First-principles data

formula & space group & experiment & theory & G (polycrystalline average) [GPa] & isotropic modulus of elasticity E [GPa] & isotropic Poisson's ratio & single-crystal elastic constant C11 [GPa] & single-crystal elastic constant C12 [GPa] & single-crystal elastic constant C13 [GPa] \\
\hline
chalcopyrite CdSnAs2 & I-42d & Young's modulus = 75 GPa & DFT-LDA & 25.9 & 67.8 & 0.310 & 81.7 & 48.6 & 48.5 \\
CaB$_{6}$ & #221 & Young's modulus = 452 GPa (CaB6 type) & revTPSS & 86.0 & 217 & 0.261 & 441 & 6.0 & 6.0 \\
hexagonal WC & #187 & shear modulus = 282 GPa (hexagonal), Young's modulus = 700 GPa (single crystal, whisker, along its axis), Poisson's ratio = 0.22 (hexagonal), C11 = 720 GPa (single crystal), C12 = 254 GPa (single crystal, ultrasonic pulse-echo), C13 = 267 GPa (single crystal) & r2SCAN+D3 & 303 & 731 & 0.205 & 751 & 248 & 178 \\
mullite-type PbAlO(BO$_{3}$) & - & - & optB86b-vdW & 50.3 & 126 & 0.255 & 87.4 & 36.3 & 88.4 \\
C15 ZrFe2 & Fd-3m & shear modulus = 73.9 GPa (polycrystal, sound velocities), Young's modulus = 186 GPa (polycrystal, sound velocities), Poisson's ratio = 0.26 (polycrystal, derived from the sound-velocity E and G of Okada et al.) & r2SCAN+D4 & 85.8 & 213 & 0.240 & 233 & 88.0 & 88.0 \\
zinc-blende HgSe & F-43m & shear modulus = 14.8 GPa (isotropic average of measured elastic constants), Poisson's ratio = 0.361 (isotropic average of measured elastic constants), C11 = 69 GPa (0 K, 10 MHz ultrasonic pulse-echo), C12 = 46.4 GPa (ultrasonic) & r2SCANh & 14.6 & 40.0 & 0.373 & 62.5 & 47.1 & 47.1 \\
NaCaB5O6(OH)6·5H2O & P-1 & - & B3LYP & 16.9 & 42.8 & 0.264 & 67.7 & 12.8 & 13.0 \\
beta-AgI & - & shear modulus = 4.4 GPa (β), Young's modulus = 12 GPa (β), Poisson's ratio = 0.4 (β), C11 = 29.3 GPa (β, single crystal, 298 K, constant electric field), C12 = 21.3 GPa (β, single crystal, 298 K, constant electric field), C13 = 19.6 GPa (β, single crystal, 298 K, constant electric field) & r2SCAN+D3 & 4.31 & 12.4 & 0.434 & 36.9 & 29.2 & 27.0 \\
ScAlO3 perovskite & Pnma & shear modulus = 140 GPa (perovskite, isotropic aggregate value) & BEEF-vdW & 116 & 292 & 0.259 & 419 & 140 & 121 \\
hexagonal ReB$_{2}$ & #194 & shear modulus = 276 GPa (polycrystal, 300 K, resonant ultrasound spectroscopy), Young's modulus = 661 GPa (hexagonal ReB2 type, 295 K, resonant ultrasound spectroscopy), Poisson's ratio = 0.163 (polycrystal, 300 K, resonant ultrasound spectroscopy), C11 = 674 GPa (hexagonal ReB2 type, 295 K, resonant ultrasound spectroscopy), C12 = 192 GPa (hexagonal ReB2 type, 295 K, resonant ultrasound spectroscopy), C13 = 185 GPa (295 K, resonant ultrasound spectroscopy) & BLYP & 249 & 588 & 0.183 & 591 & 130 & 114 \\
A15 V$_{3}$Si & - & Young's modulus = 213 GPa (ultrasonic), Poisson's ratio = 0.298, C11 = 233.6 GPa (A15, single crystal, 77 K), C12 = 151 GPa (A15, single crystal, 77 K) & revTPSS & 58.0 & 160 & 0.375 & 268 & 185 & 185 \\
matlockite-type PbBrF & - & - & BEEF-vdW & 10.8 & 27.1 & 0.250 & 58.7 & 23.4 & 12.8 \\
chalcopyrite AgGaS2 & I-42d & shear modulus = 19 GPa, Young's modulus = 52 GPa, Poisson's ratio = 0.37, C11 = 86.5 GPa (chalcopyrite), C12 = 58.4 GPa (tetragonal, single crystal, 298 K), C13 = 59.2 GPa (chalcopyrite, Brillouin scattering) & HSEsol & 23.4 & 63.6 & 0.356 & 97.1 & 64.3 & 63.7 \\
KTaO$_{3}$ & #221 & shear modulus = 124 GPa, Young's modulus = 316 GPa, Poisson's ratio = 0.27, C11 = 434.4 GPa (cubic perovskite, single crystal, Brillouin scattering), C12 = 102.7 GPa (cubic perovskite, single crystal, Brillouin scattering) & revTPSS & 129 & 318 & 0.235 & 448 & 76.0 & 76.0 \\
Ca3Fe2Si3O12 & Ia-3d & shear modulus = 90 GPa (andradite garnet), C11 = 289 GPa (andradite, garnet, single crystal, 298 K, 96 mol% andradite), C12 = 92 GPa (andradite, garnet, single crystal, 298 K, 96 mol% andradite) & BLYP & 72.0 & 182 & 0.264 & 229 & 77.8 & 77.8 \\
hcp Zr & - & shear modulus = 34.54 GPa (298 K, average of experimental values), Young's modulus = 96.5 GPa (298 K), Poisson's ratio = 0.35 (α), C11 = 143.4 GPa (hcp, single crystal, 298 K), C12 = 72.8 GPa (single crystal, ultrasonic), C13 = 65.3 GPa (single crystal, ultrasonic) & r2SCAN0 & 57.4 & 144 & 0.259 & 179 & 62.9 & 61.1 \\